{"formula": "MnMo₁₆W₁₅", "sg": "No. 216", "xc": "DFT-r2SCAN", "volume per atom [Å³/atom]": 15.7}
{"formula": "Ba₂CrO₄", "sg": "No. 14", "experiment": "Ba2CrO4 (Pna21): volume = 16.76 Å³/atom (diffraction)", "xc": "DFT-HSE06", "volume per atom [Å³/atom]": 17.1}
{"formula": "Zr6NiTe2", "sg": "P-62m", "xc": "DFT-r2SCAN", "volume per atom [Å³/atom]": 21.3}
{"formula": "Fe₂O₅Sr₂", "sg": "No. 69", "experiment": "Fe2O5Sr2 (Ima2): volume = 13.57 Å³/atom (diffraction)", "xc": "r²SCANh", "volume per atom [Å³/atom]": 13.5}
{"formula": "B₂₄Ru₁₅V", "sg": "No. 156", "xc": "DFT-r2SCAN", "volume per atom [Å³/atom]": 9.3}
{"formula": "Bi₁₆CO₄₀S₇", "sg": "No. 1", "xc": "DFT-HSE06", "volume per atom [Å³/atom]": 14.6}
{"formula": "HfReSi", "sg": "No. 189", "xc": "DFT-r2SCAN", "volume per atom [Å³/atom]": 15.7}
{"formula": "BaCu₂Te₂", "sg": "No. 62", "xc": "r²SCANh", "volume per atom [Å³/atom]": 26.0}
{"formula": "Hf₂LaN₃", "sg": "No. 164", "xc": "DFT-r2SCAN", "volume per atom [Å³/atom]": 13.4}
{"formula": "CuAu-ordered GaSb₀.₅As₀.₅", "xc": "DFT-HSE06", "volume per atom [Å³/atom]": 25.9}
{"formula": "AsAuNa₂", "sg": "No. 63", "xc": "r²SCAN+rVV10", "volume per atom [Å³/atom]": 21.8}
{"formula": "InRbTe₂", "sg": "No. 140", "xc": "DFT-HSE06", "volume per atom [Å³/atom]": 37.8}
{"formula": "Au₂Cd₃", "sg": "No. 164", "xc": "DFT-r2SCAN", "volume per atom [Å³/atom]": 21.2}
{"formula": "Bi₃CuZr₅", "sg": "No. 193", "experiment": "volume = 22.81 Å³/atom (293 K, diffraction)", "xc": "r²SCAN+rVV10", "volume per atom [Å³/atom]": 21.6}
{"formula": "Ag₂GeHgSe₃Te", "sg": "No. 8", "xc": "r²SCAN+rVV10", "volume per atom [Å³/atom]": 27.1}
{"formula": "B₂Ni₅O₁₀Zr", "sg": "No. 26", "xc": "r²SCAN+U+rVV10", "volume per atom [Å³/atom]": 9.8}
{"formula": "Ag₅Pd₃", "sg": "No. 65", "xc": "DFT-r2SCAN", "volume per atom [Å³/atom]": 16.3}
{"formula": "palmierite-type Ba₃Nb₂O₈", "sg": "No. 166", "experiment": "volume = 17.29 Å³/atom (diffraction)", "xc": "DFT-r2SCAN", "volume per atom [Å³/atom]": 17.4}
{"formula": "Hg₇Se₃₂SrZn₂₄", "sg": "No. 8", "xc": "HSEsol", "volume per atom [Å³/atom]": 24.0}
{"formula": "Br₆GdKNa₂", "sg": "No. 4", "xc": "DFT-r2SCAN", "volume per atom [Å³/atom]": 31.7}
{"formula": "La₄MnNiO₁₂Ti₂", "sg": "No. 2", "xc": "r²SCAN+U", "volume per atom [Å³/atom]": 12.5}
{"formula": "Mo₅O₇₂WY₃₆", "sg": "No. 2", "xc": "DFT-r2SCAN", "volume per atom [Å³/atom]": 13.5}
{"formula": "AsSSc", "sg": "No. 62", "xc": "DFT-r2SCAN", "volume per atom [Å³/atom]": 18.2}
{"formula": "MnO₆Sn₂", "sg": "No. 60", "xc": "DFT-HSE06", "volume per atom [Å³/atom]": 10.8}
{"formula": "Bi₃GaO₆", "sg": "No. 36", "xc": "r²SCANh", "volume per atom [Å³/atom]": 15.4}
{"formula": "Ge₂Hf₂Nb", "sg": "No. 127", "xc": "r²SCAN+rVV10", "volume per atom [Å³/atom]": 17.8}
{"formula": "ordered Cd₀.₈Zn₀.₂Te", "sg": "No. 82", "xc": "r²SCAN+rVV10", "volume per atom [Å³/atom]": 33.2}
{"formula": "Sc4BSe3", "sg": "Cmmm", "xc": "DFT-r2SCAN", "volume per atom [Å³/atom]": 19.1}
{"formula": "Al₂Mg₅Sr", "sg": "No. 71", "xc": "DFT-r2SCAN", "volume per atom [Å³/atom]": 25.1}
{"formula": "Nd4MgIr", "sg": "F-43m", "xc": "DFT-r2SCAN", "volume per atom [Å³/atom]": 29.5}
{"formula": "NaCa8SmTi10Si10O50", "sg": "P1", "xc": "r²SCAN+U", "volume per atom [Å³/atom]": 11.5}
{"formula": "Au₃La₂Zn", "sg": "No. 69", "xc": "DFT-r2SCAN", "volume per atom [Å³/atom]": 23.8}